DFT results

DFT-LDA predicts that tetragonal Br2Cl4Cs2Mo (I4/mmm) has a cell volume per atom of 28 Å3/atom.
DFT (PBEsol) predicts that CdZn4Se4Te (R3m) has a cell volume per atom of 24 Å3/atom.
Experimentally, unstrained SnSe2 (P-3m1) has a smallest direct gap of 1.62 eV (optical measurement). HSE06+D3(BJ) gives 1T-SnSe2 (P-3m1) (+3% biaxial strain in the (0001) plane, other dimensions held) a calculated lowest direct bandgap of 1.318 eV.
evGW0@r²SCAN gives GaAl5SbAs5 (P3m1) (-4.5% biaxial strain in the (0001) plane, other dimensions held) a calculated electronic band gap of 1.0 eV.
DD-r²SCANH predicts that orthorhombic sulfuryl dichloride (SO2Cl2) (Fdd2) has a calculated lowest direct bandgap of 8.011 eV.
LAK gives Nb4WCr (P4/mmm) a DOS within ~0.2 eV of E_F of 1.066 states/eV per atom.
DFT (PBEsol) gives hexagonal MoN2Zr (P-6) a formation energy of -1.2 eV/atom.
DFT-LDA gives cubic GaHfIr (F-43m) a DOS within ~0.2 eV of E_F of 1.597 states/eV per atom and a mean magnitude of the group velocity on the Fermi surface of 2.340 10⁵ m/s.
DFT (PBEsol) gives WMoRuCu (Pmm2) an incompressibility of 279 GPa.
WC predicts that hexagonal Mg5Pd (P-62m) has a DOS within ~0.2 eV of E_F of 0.374 states/eV per atom.
hybrid DFT (HSE06) gives hexagonal Al3Ga2Mg3Pd (P-62m) an incompressibility of 73 GPa.
DFT (r2SCAN) gives tetragonal AlNi6Zr (P4/mmm) (under biaxial strain of -1.5% in the (110) plane) a lattice parameter a of 3.661 Å, a lattice parameter c of 6.966 Å, a mass density of 8.370 g/cm³, a nearest-neighbor distance averaged over all atoms of 2.475 Å, a shortest Ni nearest-neighbour distance of 2.450 Å and a longest Ni–X distance (X = first-shell neighbor) of 2.625 Å.
optB88-vdW gives TaMoAu2 (Cmmm) (remark: doubtful: it includes the strain energy of another functional's geometry) a formation energy of 0.1 eV/atom.
DFT (r2SCAN) predicts that tetragonal CSi5Y8 (I-4) (under biaxial strain of +1.2% in the (001) plane) has a lattice parameter a of 8.686 Å, a lattice parameter c of 8.819 Å, a mass density of 4.311 g/cm³, a nearest-neighbor distance averaged over all atoms of 2.755 Å, a shortest Y nearest-neighbour distance of 2.577 Å and a longest Y–X distance (X = first-shell neighbor) of 3.641 Å.
DFT (r2SCAN) gives hexagonal CuScSn (P63mc) (same cell size and shape as ScPtSn) (remark: doubtful) an electron-phonon resistivity at 300 K of 24 μΩ cm.
DFT (r2SCAN) predicts that tetragonal AuInMg2 (P4/mmm) (remark: doubtful) has a product of resistivity and electron mean free path in the ab plane of 9.345 10⁻¹⁶ Ω m².
PET-OMat-S (machine-learned potential) gives VMo3N4 (P-6m2) (remark: without LO-TO splitting) a highest-frequency Γ mode without LO–TO splitting of 635 cm⁻¹.
r²SCAN+SOC predicts that Hf2ZrTaN4 (P3m1) has a formation energy of -1.7 eV/atom.
rVV10 predicts that orthorhombic NaS3Sb (Cmc21) has a DOS within ~0.2 eV of E_F of 0.300 states/eV per atom.
MACE-MPA-0 (machine-learned potential) predicts that La3ScO6 (R-3) has a formation energy of -3.6 eV/atom.
DFT (r2SCAN) gives trigonal C2Hf3NbSi2 (P3m1) a 300 K lattice-scattering resistivity in the basal plane of 40.91 μΩ cm, a phonon-limited resistivity along the c axis at 300 K of 63.59 μΩ cm, an e-ph coupling constant of 0.798 and an electronic MFP λ_e (T = 300 K) of 3.404 nm.
PET-MAD-S 1.6 (machine-learned potential) gives rhombohedral At2KNaO6 (R3) an incompressibility of 45 GPa.
revTPSS predicts that W2RuNi (Pmm2) (+2% uniaxial strain along [001], other dimensions held) has a mean magnitude of the group velocity on the Fermi surface of 3.377 10⁵ m/s.
Experimentally, Al0.5In0.5N (alloy, wurtzite, P63mc) has an optical gap of 2.56 eV (film, sputtered on sapphire, degenerate n-type 10^20-10^21 cm-3, Burstein-Moss shifted). hybrid DFT (HSE06) gives AlInN2 (P-4m2) (+2% uniaxial strain along [100]) a calculated electronic band gap of 2.2 eV.
hybrid DFT (HSE06) predicts that BaSiF6 (Fm-3m) (+1.5% biaxial strain in the (001) plane) has a calculated electronic band gap of 8.9 eV.
DFT (PBEsol) gives orthorhombic indium orthoniobate (InNbO4) (Pnc2) (under biaxial strain of +1.2% in the (001) plane) a lowest optical phonon frequency at Γ (imaginary shown as negative) of 120.5 cm⁻¹, a relative permittivity ε_r (electronic contribution, averaged over directions) of 5.410 and a mean long-wavelength refractive index of 2.326.
DFT (r2SCAN) gives hexagonal Mo3N4W (P-6m2) (-0.8% uniaxial deformation along [11-20]) a cell volume per atom of 10 Å3/atom.
OFR2 predicts that tetragonal Pt2RhSc (P4/mmm) has a DOS within ~0.2 eV of E_F of 0.826 states/eV per atom and a mean magnitude of the group velocity on the Fermi surface of 4.307 10⁵ m/s.
DFT (PBEsol) gives monoclinic IrNaSSe (Cm) a cell volume per atom of 19 Å3/atom.
r²SCAN+D3(BJ) predicts that rhombohedral AlIn4N5 (R3m) has a cell volume per atom of 14 Å3/atom.
DFT-LDA predicts that orthorhombic OP2 (Pnma) has a cell volume per atom of 14 Å3/atom.
DFT (r2SCAN) predicts that tetragonal Hg4Po2SSe (I-4) has a formation energy of -0.1 eV/atom.